Calculated properties

[PET-OMat-S (machine-learned potential)] Ga6PAs5 in C2: atomic volume = 23 Å³/atom
[r2SCAN+SOC] VRu3 in P63/mmc: atomic volume = 13 Å³/atom
[DFT (PBEsol)] AlSnS2 in R-3m: atomic volume = 21 Å³/atom
[r2SCAN meta-GGA] Y2Co3Ge in P63/mmc: atomic volume = 15 Å³/atom
[r2SCAN meta-GGA] FeTlO3 in R-3 (remark: not the ground state): atomic volume = 15 Å³/atom [experimental value: FeTlO3 (Pnma): volume 11.28 Å³/atom (diffraction)]
[r2SCAN meta-GGA] ZrTa3Pt2Ge4 in Cm: atomic volume = 17 Å³/atom
[r2SCAN meta-GGA] Sc5Sb4Se in I4/m: atomic volume = 25 Å³/atom
[r2SCAN meta-GGA] CsScTe2 in Cmcm: atomic volume = 36 Å³/atom